Computed values

Formula, Space group, System, Method, Result, measured
Te2S, C2, -, DFT-r2SCAN, mass density 4.96 g/cm^3; energy relative to competing phases 28 meV atom⁻¹; cohesive energy (E_coh) 2.47 eV/atom, -
Na2SrP6, P6/mmm, -, DFT-r2SCAN, formation enthalpy -0.56 eV/atom, -
Ba3I5Cl, Amm2, -, "r2SCAN, of the electrons alone", optical anisotropy Δn 0.028; refraction index 2.001, -
AgCrS2 (silver chromium disulfide), R3m, -, r2SCAN+rVV10, formation enthalpy -0.73 eV/atom, -
CaGe(BO3)2, R-3, -, DFT-HSE06, theoretical direct band gap 6.94 eV, -
BN, P-6m2, -, DFT-HSE06, atomic volume 12.1 Å^3/atom, BN (F-43m): volume = 5.91 Å³/atom (diffraction)
LaGaH6, R-3, "temperature: 300, bands: hse06, carriers: holes, doping: 19", "AMSET without the carriers' screening of phonons (r2SCAN's bands fitted to HSE06's, with spin-orbit coupling)", "fraction of hole scattering due to polar phonons in the pure crystal at room temperature 80 %; polar optical phonon scattering rate of holes in the pure crystal at room temperature 16.0 per ps; S (AMSET, p = 10¹⁹ cm⁻³, T = 300 K) 358 μV K⁻¹", -
Th3Be2Ge3H, P-62m, -, DFT-r2SCAN, mass density 8.68 g/cm^3; energy relative to competing phases -6 meV atom⁻¹; cohesive energy (E_coh) 5.09 eV/atom; density of states at the Fermi level 0.32 per eV per atom, -
MgHfCr4Ga2, P4/mmm, -, r2SCAN+rVV10, total magnetic moment per atom 0.00 Bohr magnetons per atom, -
Ba3GeS5, Pnma, -, "r2SCAN+rVV10 with independent particles and HSE06's gap, at 589 nm", birefringence Δn at 589 nm for a photon energy below the direct gap 0.049; index of refraction at λ = 589 nm (if hν is below the direct bandgap) 2.33, -
zinc-blende gallium monoarsenide, F-43m, -, "r2SCAN, on the structure from r2SCAN+rVV10, of the electrons alone, at long wavelengths", n_r2SCAN 3.385; birefringence Δn (r2SCAN) 0.000, "refractive index = 3.6 (zincblende, single crystal, n0)"
Rb2WSe4, Pnma, -, r2SCAN+rVV10, atomic volume 33.0 Å^3/atom, -
Al2SnAs2, Pnma, -, HSE06+D3, total magnetic moment per atom 0.00 Bohr magnetons per atom, -
LaNiSiH, P3m1, -, DFT-r2SCAN, formation enthalpy -0.67 eV/atom, -
VNiP, Pnma, -, DFT-r2SCAN, largest atomic magnetic moment 1.28 Bohr magnetons; net magnetization 0.00 T; spin polarization ratio at the Fermi energy (absolute value) 0.0 %; E(lowest non-FM order) − E(FM) -39 meV per magnetic atom, -
K2Sr2Pd, P-3m1, -, r2SCAN+rVV10, formation enthalpy -0.21 eV/atom, -
Li2BAsO4, Cc, "gap: HSE06, wavelength: 589, thickness: 500", r2SCAN with independent particles and HSE06's gap, electronic contribution to the relative permittivity at the independent-particle level 2.59, -
Rb2CdCl2F2, I4/mmm, -, r2SCAN+rVV10, total (electronic + ionic) dielectric constant 5.8, -
SnWO4, I41/a, -, DFT-HSE06, theoretical electronic band gap 3.47 eV, "SnWO4 (β (cubic), P213): band gap = 2.7 eV (direct, approximate)"
YAl2C2, P-3m1, -, DFT-r2SCAN, atomic volume 13.6 Å^3/atom, -
Rb2BaAu3Sb3, P63/mcm, -, r2SCAN+rVV10, mass density 7.24 g/cm^3; energy relative to competing phases 44 meV atom⁻¹; cohesive energy (E_coh) 3.25 eV/atom; density of states at the Fermi level 0.47 per eV per atom, -
Mg4CrRh6Ge6, Im-3m, -, "the learned potential PET-OMATPES, at its own relaxed structure and not DFT's", MLIP-relaxed volume 15.72 Å^3/atom; ML-potential energy of formation for structures optimised with the same potential -0.518 eV/atom; machine-learned force field energy above the hull of competing phases at MLFF-optimised geometries 56 meV atom⁻¹, -
ThAl2, P6/mmm, -, DFT-r2SCAN, formation enthalpy -0.50 eV/atom, "formation enthalpy = -0.485 eV/atom (298 K, direct synthesis calorimetry)"
CuThNTe, P4/nmm, -, "PBEsol, harmonic", "PBEsol frequency of the lowest zone-center optical mode (imaginary given as negative) 38 cm-1; ω_max(Γ) (PBEsol, no NAC) 524 cm-1; PBEsol frequency of the softest cell-doubling mode (negative values denote imaginary modes) -13 cm-1; PBEsol frequency of the most unstable phonon mode (negative, or 0 if no mode is unstable) -13 cm-1; maximum phonon frequency (PBEsol) 631 cm-1", -
SrPdN, P42/mmc, -, DFT-PBEsol, total magnetic moment per atom 0.00 Bohr magnetons per atom, -
YSi2 (yttrium disilicide), P42/mmc, -, r2SCAN+rVV10, atomic volume 19.0 Å^3/atom, YSi2 (P6/mmm): volume = 17.71 Å³/atom (diffraction)
BaPtP, P-6m2, -, "r2SCAN+rVV10, from the optical spectrum", plasma frequency of the conduction electrons 4.65 eV, -
Na7InS3, I4/mmm, "wavelength: 633, thickness: 10", DFT-PBEsol, minimum plasma frequency over polarization directions 0.00 eV; second-highest principal plasma energy divided by the highest 1; transparency bandwidth above the lowest plasmon energy 0.49 eV; reflectance R at λ = 633 nm 27 %; localised surface plasmon Q factor (−ε1/ε2) for 633 nm light 0.00; lightness index L* 44, -
Li2MgBi2, P-3m1, -, "r2SCAN+rVV10, from the optical spectrum", plasma frequency of the conduction electrons 5.37 eV, -
RbCl5, Cm, -, r2SCAN+rVV10, total (electronic + ionic) dielectric constant 6.4, -
LiNiO2 (lithium nickel dioxide), P21/c, -, DFT-HSE06, theoretical direct band gap 2.43 eV; mass density 4.94 g/cm^3, "LiNiO2 (R-3m): band gap = 0.4 eV (powder); LiNiO2 (layered, R-3m): density = 4.7 g/cm³"
Ru3Al2B2, Cmmm, -, DFT-r2SCAN, R(58.4 nm) from TDDFT 26.5 %; R(30.4 nm) from TDDFT 1.01 %; absorption length at 58.4 nm (TDDFT) 7.1 nm; absorption length at 30.4 nm (TDDFT) 22.7 nm, -